First-principles data

Compound; Space group; System; Method; Result; expt.
tetragonal KHF2; I4/mcm, #140; +1.5% [100] uniaxial strain, lateral dimensions fixed; HSE06@PBE; calculated lowest direct band-gap energy E_dir 9.775 eV; -
monoclinic Se2S; C2, #5; (001)-plane biaxial strain: -1%; PBE+D3(BJ); "lattice parameter a 6.826 Å; b lattice parameter 4.199 Å; c 4.924 Å; density ρ 4.473 g/cc; mean nearest-neighbour (NN) spacing 2.272 Å; minimum first-shell distance around Se 2.272 Å"; -
monoclinic Sc3InN4; P2_1/m, #11; -; r²SCAN; CBM effective mass 0.46 m₀; -
trigonal Cd2MgS2Se; P3m1, #156; -; SevenNet-l3i5 (machine-learned potential); formation energy from the elements -0.9 eV per atom; -
cubic NiFe; Pm-3m, #221; -; r²SCAN; "electronic density of states near the Fermi level (within about 0.2 eV) 1.217 states/eV per atom; spin polarisation in the vicinity of the Fermi level -76.78 %; maximum spin magnetic moment on a single atom 3.231 μB"; Fe0.5Ni0.5 (alloy, Fm-3m): ordered moment = 2.54 μB (single crystal, for Fe, 300 K, disordered, neutron scattering)
cubic Cs2TlVF6; Fm-3m, #225; -; GGA-PBE; mean atomic volume 21 Å3/atom; volume = 19.68 Å³/atom (diffraction)
TaNbMo2Co12; P-6m2; +1% biaxial strain in the (0001) plane, other dimensions held; GGA-PBE; "mean nearest-neighbour (NN) spacing 2.507 Å; minimum first-shell distance around Ta 2.592 Å; longest Ta–neighbour distance in the first coordination sphere 2.593 Å"; -
NaLiMn3O6; C2; -; CHGNet 0.3.0 (machine-learned potential); min. optical phonon freq. at Γ (imag. as negative) 66.42 cm⁻¹; -